Computed values

Li2Zn3O4 (I-43m); HSE06; calculated E_gap: 3.26 eV
ReAlSi (No. 107); r2SCAN; bulk modulus B: 224 GPa
CuHg2AlTe4 (No. 31); r2SCAN+rVV10; κ_ph,a (300 K, r2SCAN BTE): 1.34 W/mK; κ_lat,b (300 K, BTE, r2SCAN): 0.83 W/mK; phonon thermal conductivity along the c axis at room temperature from r2SCAN Boltzmann transport calculations: 1.00 W/mK; Λ_50 at room temperature (phonon BTE, r2SCAN): 53.7 nm; direction-averaged phonon thermal conductivity of the isotopically pure crystal at room temperature from the Boltzmann transport equation with r2SCAN: 1.06 W/mK; four-phonon scattering rate of heat-carrying phonons normalized to their total rate at room temperature (Boltzmann equation, r2SCAN functional): 26.6 %
Bi3Ir8Sb5Se6S2 (No. 1); r2SCAN; ρ: 11.13 g/cm³; energy above the convex hull of competing phases: 23 meV per atom; atomization energy per atom: 4.50 eV per atom
K2IrTaO6 (No. 225); r2SCAN; average volume per atom: 12.2 A^3/atom
CsCu3O2 (No. 164), temperature: 300, bands: hse06, carriers: holes, doping: 19; AMSET without the carriers' screening of phonons (r2SCAN's bands fitted to HSE06's, with spin-orbit coupling); AMSET-predicted Seebeck coefficient α at n_h = 10¹⁹ cm⁻³ and T = 300 K: 371 uV/K; (S²σ)_max for hole doping (AMSET, T = 300 K): 3.3 μW/(cm K²); maximum p-type power factor along the best axis at room temperature from AMSET: 5.1 μW/(cm K²); AMSET peak σS² along the most favorable axis divided by σS² along the least favorable axis at equal p-type doping and 300 K: 1000; maximum p-type thermoelectric figure of merit at room temperature (assumed κ_L): 0.08
Si3P3H (No. 62); r2SCAN; average volume per atom: 21.2 A^3/atom
Ta4As3 (No. 12); r2SCAN+rVV10; bulk modulus B: 107 GPa
V2CoNi4 (No. 12); r2SCAN; ρ: 8.49 g/cm³; energy above the convex hull of competing phases: 23 meV per atom; atomization energy per atom: 4.85 eV per atom; D(E_F): 0.51 per eV per atom
AgTi6Nb3O20 (No. 5); HSE06, of the electrons alone, at long wavelengths; refractive index: 2.266; linear birefringence: 0.130
Pb2Ce2N2Se3 (No. 166); r2SCAN; enthalpy of formation: -1.31 eV per atom
MgTi2Ta2N5 (No. 166); r2SCAN; calculated E_gap: 0.00 eV
NdCdPO (P4/nmm); HSE06 (remark: 4f levels left out); calculated direct gap E_g^dir: 2.02 eV
ThRu4As10P2 (Imm2); HSE06; calculated direct gap E_g^dir: 0.89 eV
YTa3O6 (No. 193), temperature: 300; Boltzmann equation in r2SCAN; directionally averaged lattice contribution to the thermal conductivity at room temperature (DFT, r2SCAN): 29.2 W/mK; lowest directional κ_L at room temperature (r2SCAN, phonon BTE): 9.87 W/mK; ratio of κ_L in the most conductive direction to that in the least conductive at room temperature (Boltzmann transport, r²SCAN): 3.94; mean relative phonon linewidth at room temperature (BTE, r2SCAN): 0.47 %; off-diagonal fraction κ_OD/κ_L at room temperature (BTE, r2SCAN): 0.78 %
Li3Lu3Mo2O12 (No. 230); r2SCAN+U; average volume per atom: 10.9 A^3/atom
Be2BPN4 (No. 82), temperature: 300; r2SCAN; maximum directional lattice thermal conductivity at room temperature from the Boltzmann transport equation with r2SCAN: 279.01 W/mK; direction-averaged phonon thermal conductivity of the isotopically pure crystal at room temperature from the Boltzmann transport equation with r2SCAN: 269.93 W/mK; four-phonon scattering rate of heat-carrying phonons normalized to their total rate at room temperature (Boltzmann equation, r2SCAN functional): 1.6 %; Λ_50 at room temperature (phonon BTE, r2SCAN): 229.3 nm; κ_ph,a (300 K, r2SCAN BTE): 248.83 W/mK; κ_lat,b (300 K, BTE, r2SCAN): 248.83 W/mK
GdMnCoCu3 (No. 38); r2SCAN; bulk modulus B: 106 GPa
CdZnGeSe4 (No. 82); r2SCAN; ρ: 5.25 g/cm³; energy above the convex hull of competing phases: 6 meV per atom; atomization energy per atom: 2.95 eV per atom
Cu6Zn6Al (No. 139); r2SCAN; intrinsic resistivity at 300 K: 5.3 μΩ-cm
Cs9AuO(010) (No. 65); r2SCAN; vacuum work function: 1.86 eV
Mg4PdAu3 (Im-3m); r2SCAN, for the best-conducting or the mean polarisation (remark: above a zero of ε1 at 5.23 eV that is too damped to count); lowest plasmon energy ħω_p (highest-conductivity or averaged polarization): 13.42 eV
wurtz-stannite Ag2CdGeS4(230); r2SCAN (remark: perhaps lowered by a distortion); surface energy σ: 0.30 J m-2
α-aluminum trihydride; r2SCAN; average volume per atom: 8.3 A^3/atom; vs experiment: AlH3 (Pnnm): volume 9.52 Å³/atom (293 K, diffraction)